Computed values

DFT (LDA) run on 1T-HfTe2 [P-3m1], Zn substituting for Hf, 1 in 9 finished: DOS near E_F (about ±0.4 eV) = 0.330 states/eV per atom
HSE06+D3(BJ) run on HfSn2PtSe8 [P3m1] finished: theoretical max. energy gap near E_F = 0.619 eV, theoretical HOMO-LUMO energy gap ΔE_HL = 0.619 eV
hybrid DFT (HSE06) run on AgZnPS4 [I-4] finished: reciprocal of the direction-averaged inverse hole effective mass = 0.804 m₀
DFT (PBEsol) run on NbIr5Ga4(1 1 0) [P4/mmm], d_slab = 8.3 Å finished: WF = 4.93 eV
r2SCAN+D3(BJ)-ATM run on Al3P2As [P21], substitutional Sn on the P site (site 2 of 2), 1/16 substitution finished: theoretical max. energy gap near E_F = 1.469 eV, theoretical HOMO-LUMO energy gap ΔE_HL = 0.000 eV
r2SCAN+D3(BJ)-ATM run on Ag5Al [P4/mmm], neutral Al vacancy, supercell of 24 atoms (remark: doubtful) finished: DOS near E_F (about ±0.4 eV) = 0.299 states/eV per atom
vdW-DF-cx run on ThOs2 [Fd-3m], neutral Os vacancy, 24-atom cell, Os-rich (remark: doubtful: it includes the strain energy of another functional's geometry) finished: formation energy E_f = 2.22 eV
hybrid DFT (HSE06) run on LiHfPtAl [F-43m], substitutional Cd on the Al site, 1/8 substitution finished: theoretical max. energy gap near E_F = 1.596 eV, theoretical HOMO-LUMO energy gap ΔE_HL = 0.000 eV, max. atomic spin moment m_s = 0.102 μB
r2SCAN+SOC run on Pd6Al5 [C2/m], substitutional Cu on the Pd site (13-fold site), 1/18 substitution finished: DOS near E_F (about ±0.4 eV) = 0.350 states/eV per atom
PET-OMat-S (machine-learned potential) run on TaFe [Pm-3m], Nb substituting for Ta, 1 in 16 finished: substitution energy E_sub = 0.28 eV
DFT (PBEsol) run on La4PdPt3Si4 [C2] finished: formation energy = -1.11 eV/atom
DFT (LDA) run on IrAl3(1 0 0) [P42/mnm], d_slab = 16.3 Å finished: WF = 4.74 eV
r2SCAN+rVV10 run on Mg2PN3 [Cmc21], Pd substituting for Mg, 1 in 12 (remark: doubtful) finished: theoretical max. energy gap near E_F = 2.120 eV; vs experimental value: undoped Mg2PN3 (Cmc21): optical gap = 5.0 eV (at an unstated temperature, by diffuse reflectance spectroscopy)
DFT (PBEsol) run on Lu3ScNb4Si4 [I4mm] finished: mean atomic volume = 18.9 Å³/atom
B3PW91 run on CaGeO3 [C2/c] finished: theoretical max. energy gap near E_F = 5.212 eV, theoretical HOMO-LUMO energy gap ΔE_HL = 5.212 eV
r2SCAN+SOC run on Y6BiSe5(0 1 0) [C2/m], d_slab = 18.4 Å finished: WF = 2.71 eV